First-principles data

Task: estimate the DFT (r2SCAN) result for a sheet of Ge2SeTe (remark: doubtful: it relaxed to a cell whose proportions differ from the given one's by over 8%).
Answer: conduction band minimum below the vacuum level 3.39 eV

Task: estimate the r2SCAN+D3(BJ) result for trigonal ordered In₀.₆₂₅Ga₀.₃₇₅Se [P3m1, No. 156] ([112̄0] axis strained uniaxially by +2%).
Answer: energy relative to the unstrained structure 2.283 meV/atom and axial stress under uniaxial loading (tensile positive) 1.329 GPa

Experiment gives Ca2SiO4 (P21/c) at ambient pressure a volume of 14.02 Å³/atom (298 K, diffraction).
Task: estimate the DFT (PBEsol) result for K2NiF4-type dicalcium silicate (under an applied pressure of 4 GPa).
Answer: atomic volume 10.3 A^3/atom

Q: What does evGW0@r2SCAN give for tetragonal K₂TeBrCl₅ [I4mm, No. 107] ([100] axis strained uniaxially by +2.4%)?
A: The computed electronic band gap is 4.11 eV.

Task: estimate the DFT (PBEsol) result for monoclinic FeCu₂ [P2₁/m, No. 11] (remark: not the ground state).
Answer: atomic volume 11.4 A^3/atom

Q: What does DFT (r2SCAN) give for orthorhombic ordered Sc₃Hf₀.₅Zr₀.₅ [Pmm2, No. 25]?
A: The density of states within about 0.2 eV of the Fermi energy is 1.616 states/eV per atom.

Task: estimate the BEEF-vdW result for tetragonal LaCoSn₆ [P4/mmm, No. 123].
Answer: ΔE_f -0.09 eV per atom

Q: What does rigid-ion Morse (force field) give for monoclinic Al₂Ti₂O₇ [C2/c, No. 15]?
A: The bulk elastic modulus is 107 GPa.

Task: estimate the DFT (LDA) result for tetragonal TaCrIr₆ [P4/mmm, No. 123].
Answer: atomic volume 13.8 A^3/atom

Task: estimate the hybrid DFT (HSE06) result for KAg3ZrSe2S2 [Cmm2].
Answer: conduction-band effective mass 0.33 m_e

Task: estimate the PBEsol+SOC result for monoclinic Co₃Ni₄ [C2/m, No. 12].
Answer: magnetization M 1.08 μB per atom

Q: What does MACE-MPA-0 (machine-learned potential) give for TaMnGa [I4mm] (remark: doubtful: it relaxed to a cell whose proportions differ from the given one's by over 8%)?
A: The atomic volume is 14.4 A^3/atom.

Task: estimate the hybrid DFT (HSE06) result for monoclinic Rb₂AgTlF₆ [C2/m, No. 12] ([100] axis strained uniaxially by -1%).
Answer: lattice parameter along the a axis 10.98 angstrom, unit-cell parameter b 6.383 angstrom, lattice parameter c 6.502 angstrom, volumetric mass density 5.301 g/cc, mean nearest-neighbor separation 2.328 angstrom and distance from fluorine to the closest atom in its first coordination shell 2.170 angstrom

Task: estimate the MACE-MPA-0 (machine-learned potential) result for orthorhombic RuCo₄Al₅ [Cmmm, No. 65].
Answer: ΔE_f -0.62 eV per atom

Task: estimate the DFT (r2SCAN) result for orthorhombic ordered Mo₀.₅W₀.₅Co₂Ni [Cmmm, No. 65].
Answer: density of states within about 0.2 eV of the Fermi energy 1.081 states/eV per atom

Task: estimate the HSE06+D3 result for monoclinic C₂F₆Se [P2₁/m, No. 11].
Answer: computed electronic band gap 4.37 eV

Task: estimate the GAM result for orthorhombic ordered Ga₀.₂₅Al₀.₇₅P [Pmm2, No. 25] ((100) plane strained biaxially by +0.75%).
Answer: computed smallest valence-to-conduction band gap at the same k-point 2.153 eV

Q: What does DFT (PBEsol) give for tetragonal ordered Cd₀.₅Hg₀.₅BeS₂ [I4̄2m, No. 121]?
A: The ΔE_f is -0.67 eV per atom.

Q: What does DFT (r2SCAN) give for tetragonal Hg₂PbSiP₄ [I4̄, No. 82]?
A: The bulk elastic modulus is 68 GPa.

As measured, ZrSiO4 (phase not stated) has a band gap of 6.5 eV (approximate).
Task: estimate the DD-r2SCANH result for reidite (zirconium silicate).
Answer: computed electronic band gap 6.88 eV

Task: estimate the DFT (r2SCAN) result for monoclinic C₆H₅FN₂O₂ [P2₁/c, No. 14] (remark: doubtful: it includes the strain energy of another functional's geometry).
Answer: ΔE_f -0.22 eV per atom

Q: What does DFT (PBEsol) give for Ag2BrI [P4/mmm] (on the lattice of Na2BrI)?
A: The mean nearest-neighbor separation is 3.091 angstrom and the mean bond length between the Ag site and its 6 nearest neighbours is 3.096 angstrom.

Q: What does SevenNet-0 (machine-learned potential) give for tetragonal Sc₅Bi₄Se [I4/mmm, No. 139]?
A: The atomic volume is 26.3 A^3/atom.

Q: What does MN12-SX give for hexagonal Ba₂PtCuSb₂ [P6̄m2, No. 187]?
A: The computed electronic band gap is 0.00 eV.